First-principles data

According to PBE, the (0001) surface plane of alpha-quartz SiO2 (5.5 Å film) has an ionization energy of 7.97 eV. Experimentally, SiO2 (amorphous) has an ionisation energy of 9.4 eV. According to r2SCAN, an ultrathin sheet of GeSb2SeTe3 (R3m) (2 layers) (remark: doubtful) has an ionization energy of 5.21 eV. At the PBEsol level, a (100)-oriented film of Al2O3 (about 12 Å thick, with Sc for the outermost Al) shows an ionization energy of 6.61 eV. According to r2SCAN, the (11-20) surface plane of Al3PAs2 (P3m1) (9.9 Å film) has an ionization energy of 5.71 eV. At the HSE06 level, the (100) surface of rutile GeO2 (P42/mnm) (8.9 Å film) shows an ionization energy of 9.80 eV. At the HSE06@PBE level, an ultrathin sheet of ordered WSe1.5S0.5 (Cm) (2 layers) (remark: doubtful) shows an ionization energy of 5.15 eV. According to PBE, the (100) surface plane of ordered Zr0.5Hf0.5O2 (I-4m2) (4.0 Å film) has an ionization energy of 7.34 eV. According to PBE0@PBE, the (11-20) surface plane of ordered Ga0.5Al0.5N (P3m1) (9.5 Å film) has an ionization energy of 7.08 eV. According to HSEsol, an ultrathin sheet of Bi3SbS2Te4 (remark: doubtful) has an ionization energy of 5.62 eV. At the rVV10 level, a sheet of BiScSe2Te (R3m) (1 layer) (remark: doubtful) shows an ionization energy of 5.73 eV. According to LDA, the (001) surface plane of MgHf2O5 (Cmcm) (5.2 Å film) has an ionization energy of 5.64 eV. According to HSE06@PBE, the (010) surface plane of ordered In0.25Ga0.25Al0.5P (Cm) (3.9 Å film) has an ionization energy of 6.23 eV. According to HSE06@PBE, an ultrathin sheet of ordered InOCl0.5Br0.5 (Pmm2) (2 layers) (remark: doubtful) has an ionization energy of 8.25 eV. According to PBE, a (11-20)-oriented film of AlBN2 (about 9 Å thick ({110} on the underlying cubic axes)) has an ionization energy of 5.04 eV. At the revPBE+D3(BJ) level, the (111) surface plane of fluorite CdF2 (15.9 Å film) shows an ionization energy of 8.13 eV. Experimentally, CdF2 (Fm-3m) has an ionisation energy of 11.7 eV (photoemission threshold, Ar-sputtered and annealed surface, UPS). According to WC, an ultrathin sheet of BiSb3S3Te3 (remark: doubtful) has an ionization energy of 5.40 eV. According to HSE06@PBE, the (110) surface of ZnTe (F-43m) (8.5 Å film) has an ionization energy of 5.59 eV. Experiment gives it an ionisation energy of 5.76 eV ((110) face). At the SCAN level, the (0001) surface plane of ordered Si0.5Ge0.5 (P-6m2) (19.4 Å film, hydrogen-capped) shows an ionization energy of 4.45 eV. According to PBEsol+D3(BJ), the (11-20) surface plane of InGa2AsSb2 (P3m1) (8.8 Å film) has an ionization energy of 4.76 eV. At the r2SCAN level, a neutral indium vacancy defect (VIn) in a sheet of ordered In0.5Ga0.5S (36-atom cell) (remark: doubtful) shows an ionization energy of 6.53 eV. At the PBEsol level, a sheet of SnBiSbTe4 shows an ionization energy of 5.16 eV. According to PBEsol, the (001) surface of NaO3Br (P213) (10.0 Å film) has an ionization energy of 6.80 eV. According to PBEsol, the (001) surface of monoclinic HfO2 (P21/c) (10.4 Å film) (remark: doubtful: the cells may differ in a second way, such as a distortion that only some of them made, so their differences needn't come from the stated change) has an ionization energy of 7.10 eV. According to LDA, the (110) surface of zinc-blende InSb (F-43m) (6.9 Å film) has an ionization energy of 4.69 eV. In the lab, the (110) surface of InSb (F-43m) shows an ionisation energy of 4.77 eV (single crystal, (110) face, photoelectric threshold). According to PBE, the (11-20) surface plane of ordered Cd0.6Zn0.4S0.6Se0.4 (R3m) (4.1 Å film) has an ionization energy of 5.87 eV. At the rSCAN level, an ultrathin sheet of 2H-WTe2 (2 layers) shows an ionization energy of 4.81 eV. At the PBE level, the (11-20) surface of GeSi5 (P3m1) (5.9 Å film, hydrogen-capped) shows an ionization energy of 4.84 eV. According to LDA, the (10-10) surface of NiAs-type MgTe (P63/mmc) (14.5 Å film) has an ionization energy of 6.07 eV. According to r²SCAN+rVV10, an ultrathin sheet of α-GeS (3 layers) has an ionization energy of 5.12 eV. Experiment gives GeS (orthorhombic (GeS-type, Pnma)) an ionisation energy of 5.7 eV (photoemission). At the r2SCAN level, the (010) surface plane of TaVO5 (P21/m) (3.7 Å film) shows an ionization energy of 7.18 eV. According to revTPSS, the (010) surface plane of YTaO4 (P21/c) (9.9 Å film) has an ionization energy of 7.36 eV. At the PBEsol level, the (11-20) surface plane of AgBiS2 (R-3m) (6.2 Å film) shows an ionization energy of 5.20 eV.